First-principles data

rigid-ion Morse (force field) gives ZnAl2SiO6 [P-6m2] (at 3 GPa) (remark: doubtful: it relaxed to a cell whose proportions differ from the given one's by over 8%) an atomic volume of 9.4 Å³/atom.
PBE+U predicts that Ba3 Mo1 O9 V2 [P1, triclinic] has a ΔH_f of -2.81 eV per atom.
DFT-PBEsol gives PtMn [P4/mmm] (remark: not the ground state) an a-axis lattice constant of 2.866 Å, a c lattice constant of 3.504 Å, a density of 14.43 g/cm3, a mean nearest-neighbor separation of 2.679 Å and a closest interatomic contact involving platinum of 2.679 Å. In experiments on it, a = 2.827 Å (β1, primitive tetragonal, 50 at.% Pt, c/a = 1.298, X-ray diffraction).
DFT-PBE gives Ge1 O6 Pb1 W1 [P2, monoclinic] (remark: doubtful) a harmonic mean of the directional hole effective masses of 3.117 m_0.
DFT-r2SCAN gives Cu3 Ni3 Sn2 [R3m, rhombohedral] (at 4.5 GPa) an atomic volume of 12.9 Å³/atom.
DFT-PBE predicts that Ge1 N8 Si5 [Pm, monoclinic] (-3.6% biaxial strain parallel to (001)) has an atomic volume of 10.4 Å³/atom.
Stillinger-Weber (force field) gives Cd4SSeTe2 [Pm] (at 1 GPa) an atomic volume of 29.3 Å³/atom.
vdW-DF-cx gives 1T-PtSSe an elastic stiffness coefficient c33 of 32.15 GPa and an elastic stiffness coefficient c44 of 38.92 GPa.
DFT-r2SCAN predicts that Ga4 Mn1 [Im-3m, cubic] (+1.2% biaxial strain parallel to (001)) has a net magnetization of 0.00 μB/atom.
DFT-PBEsol gives Ir1 Ni1 Si1 [F-43m, cubic] a density of 11.20 g/cm3, a mean nearest-neighbor separation of 2.377 Å, an a-axis lattice constant of 5.490 Å and a mean bond length between the Ir site and its 4 nearest neighbours of 2.377 Å.
DFT-HSE06 predicts that Pb2 S3 Se1 Sn2 [R3m, rhombohedral] has a computed lowest direct band-gap energy E_dir of 0.406 eV.
PBE+D3(BJ) predicts that In2 S1 Se1 [P3m1, trigonal] has an atomic volume of 27.6 Å³/atom.
DFT-PBEsol gives LaFe2BiO6 [R32] a net magnetization of 0.60 μB/atom.
SevenNet-l3i5+D3(BJ) (machine-learned potential) gives S7 Se1 Sn4 [Cm, monoclinic] (-1.5% biaxial strain parallel to (100)) a strain energy E_s of 4.767 meV per atom and an average in-plane stress (σ_xx + σ_yy)/2 (tensile > 0) of -2.279 GPa.
DFT-PBEsol gives Cl4 Cs1 In1 [P42/nmc, tetragonal] (-2.25% biaxial strain parallel to (001)) an atomic volume of 36.3 Å³/atom.
DFT-r2SCAN predicts that O7 Si1 Ti1 Y2 [Cm, monoclinic] has a density of 3.980 g/cm3, a mean nearest-neighbor separation of 1.802 Å, an a-axis lattice constant of 6.891 Å, a cell length b of 9.126 Å, a c lattice constant of 4.957 Å and a cell angle beta (conventional cell) of 101.8 deg.
DFT-r2SCAN gives Ag3 K1 Se2 [C2/m, monoclinic] (+1.5% biaxial strain parallel to (010)) an a-axis lattice constant of 16.78 Å, a cell length b of 4.323 Å, a c lattice constant of 9.006 Å, a density of 5.848 g/cm3, a mean nearest-neighbor separation of 2.764 Å and a shortest Ag–X distance (X in the first shell) of 2.611 Å. In experiments on Ag3 K1 Se2 (C2/m), a = 16.61, b = 4.384, c = 8.759 Å (crystal structure determination, on the paper's own axes).
DFT-PBE predicts that Mn5 Nb4 Ni3 [P-6m2, hexagonal] has a net magnetization of 0.00 μB/atom.
PET-OMAD-S (machine-learned potential) gives Cu6GaGe [Pmm2] an atomic volume of 12.1 Å³/atom.
vdW-DF-cx gives Al2 N1 P1 [P-6m2, hexagonal] an electron effective mass of 0.15 m_0.
DFT-PBE predicts that Ge1 O8 Si3 [C2/m, monoclinic] (+1.5% biaxial strain parallel to (100)) has an electron effective mass of 0.39 m_0.
DFT-PBE predicts that MgCd2ZnTe4 [I-4] (+1% biaxial strain in the (001) plane, other dimensions held) has an electron effective mass of 0.09 m_0.
DFT-PBE predicts that Ni1 Pd1 Si2 [P21/m, monoclinic] has a density of 6.710 g/cm3, a mean nearest-neighbor separation of 2.351 Å, an a-axis lattice constant of 5.419 Å, a cell length b of 3.409 Å, a c lattice constant of 5.928 Å and a cell angle beta (conventional cell) of 90.45 deg.
DFT (LDA) gives a two-dimensional structure of Hf3 S3 Se5 Ta1 (ε_biax = +2% in plane) a vacuum work function of 5.30 eV.